Calculated properties

| formula | symmetry | case | functional | remark | ω_max(Γ) [cm-1] | observed |
|---|---|---|---|---|---|---|
| cubic AlLaO₃ | - | +3% [111] uniaxial strain, lateral dimensions fixed | PET-OMAD-S (machine-learned potential) | without LO-TO splitting | 621 | - |
| AgBiS2 | R-3m | - | DFT-PBE | without LO-TO splitting | 239 | - |
| VS₂ | P-3m1, No. 164 | - | PBE+D3(BJ) | without LO-TO splitting | 450 | highest zone-centre phonon = 390 cm⁻¹ (powder, 5 K, far-infrared absorption in a CsI pellet) |
| FeB₂ | Pnma, No. 62 | -2% isotropic strain within the (010) plane | PET-OMat-S+D3(BJ) (machine-learned potential) | without LO-TO splitting | 962 | - |
| InGaSe2 | R3m | +3% uniaxial strain along [1-100] | rev-vdW-DF2 | without LO-TO splitting | 252 | - |
| alpha-WSi₂ | - | -3.6% isotropic strain within the (001) plane | WC | doubtful: differences from other cells or methods may come from unequal k-meshes, smearings or other settings; without LO-TO splitting | 444 | WSi2 (I4/mmm): highest zone-centre phonon = 450 cm⁻¹ (film, Raman scattering) |
| tetragonal MoMgSr₂O₆ | - | -1.2% uniaxial strain parallel to [100] | DFT-PBEsol | without LO-TO splitting | 811 | - |
| Hg₂STe | R3m, No. 160 | - | DFT (LDA) | without LO-TO splitting | 251 | - |
| SnNa₂Cl₆ | Fm-3m, No. 225 | - | DFT-PBE | without LO-TO splitting | 305 | - |
| Al₂NiLi | Fm-3m, No. 225 | at a pressure of 8 GPa | DFT (LDA) | without LO-TO splitting | 532 | - |
| InScO₃ | R3c, No. 161 | -0.5% isotropic strain within the (10-10) plane | DFT-PBEsol | without LO-TO splitting | 628 | - |
| GaIn₂Sc₂N₅ | Imm2, No. 44 | - | SevenNet-0 (machine-learned potential) | without LO-TO splitting | 548 | - |
| Cu₂O | R-3m, No. 166 | -1.2% uniaxial strain parallel to [1-100] | DFT-PBEsol | without LO-TO splitting | 683 | unstrained Cu2O (cuprite, Pn-3m): highest zone-centre phonon = 605 cm⁻¹ (single crystal, infrared reflectance with Kramers-Kronig transformation) |
| rock-salt TiN | - | ε_biax = +3.6% in the (001) plane, all other strains zero | DFT-PBE | without LO-TO splitting | 488 | - |
| hexagonal ZnTe | P6₃mc, No. 186 | -2% uniaxial strain parallel to [0001] | PET-OMat-S+D3(BJ) (machine-learned potential) | without LO-TO splitting | 192 | unstrained ZnTe (F-43m): highest zone-centre phonon = 176.8 cm⁻¹ (inelastic neutron scattering at room temperature) |
| CdHgSe2 | P-4m2 | -3% biaxial strain in the (001) plane | PET-OMat-S (machine-learned potential) | without LO-TO splitting | 167 | - |